Calculated properties

With time-dependent r2SCAN, we obtain for MgSiO3 (space group R3c) a main EELS peak energy (TDDFT) of 26.1 eV.
Calculations on MoTe2 (space group P21/m) with r2SCAN+rVV10 yield a ΔHf of -0.3 eV/atom. Experiment gives MoTe2 (P21/m) a formation enthalpy of -84 kJ/mol (powder, 298.15 K, quoted from O'Hare and Hope).